Calculated properties

tetragonal Zr3GeO8 (P-4m2, no. 115) / DFT-PBEsol / electron effective mass: 0.35 mₑ
CrSi2-type Sn2Hf, (0001) biaxial strain, ε = +1.2% / DFT (r2SCAN) / N(E) within ~0.2 eV of EF: 0.393 states/eV per atom / mean in-plane stress (negative in compression): 2.571 GPa
hexagonal BN, (0001) biaxial strain, ε = -3% / rev-vdW-DF2 / volume per atom: 8.4 Å^3/atom [lab value: unstrained BN (P63/mmc): volume = 9.04 Å³/atom (diffraction)]
Ge2ZrTiO6 (I4mm) / DFT (LDA) / enthalpy of formation: -2.55 eV per atom
hexagonal FeRhGe (iron rhodium germanide) (P-62m, no. 189) / SevenNet-l3i5 (machine-learned potential) / volume per atom: 14.5 Å^3/atom
alpha-SnO, (001) biaxial strain, ε = +1% / r2SCAN+D3(BJ) / volume per atom: 17.4 Å^3/atom [lab value: unstrained SnO (P4/nmm): volume = 17.48 Å³/atom (diffraction)]
orthorhombic MnPtTe2 (manganese platinum telluride) (Imm2, no. 44) / DFT-PBEsol / longest Mn–neighbour distance in the first coordination sphere: 2.820 Å
monoclinic Cd2ZnTe3 (cadmium zinc telluride) (Cm, no. 8), +1% strain along the [001] axis, no transverse cell relaxation / mBJ / directional harmonic mean hole mass ⟨1/mh*⟩⁻¹: 0.326 mₑ
BaCu2Se2 (I4/mmm) / PET-OMat-S (machine-learned potential) / enthalpy of formation: -0.85 eV per atom
C54-TiSi2 / DFT-PBE (remark: doubtful: it includes the strain energy of another functional's geometry) / enthalpy of formation: -0.55 eV per atom [lab value: formation enthalpy = -160 kJ/mol (mass spectrometry)]
rock-salt BaS / GW (G₀W₀@LDA) / calculated min. direct gap: 3.796 eV [lab value: smallest direct gap = 3.94 eV (NaCl structure, 2 K, at X)]
GaAlN2 (P3m1), at 0.5 GPa / PET-OMat-S (machine-learned potential) / volume per atom: 11.2 Å^3/atom
orthorhombic ZrSe2 (zirconium selenide) (Pca2_1, no. 29) / GFN1-xTB (tight binding) / volume per atom: 22.9 Å^3/atom
tetragonal SnBaO2S (P4/mmm, no. 123), pressure: 3 GPa / r2SCAN+rVV10 (remark: doubtful) / N(E) within ~0.2 eV of EF: 0.039 states/eV per atom
Si5C3Ge2 (Cm), +3.6% uniaxial strain along [001] / DFT (r2SCAN) / N(E) within ~0.2 eV of EF: 0.214 states/eV per atom
Pb2MgS2Se (P-3m1), +3% biaxial strain in the (0001) plane / DFT-PBE / volume per atom: 25.6 Å^3/atom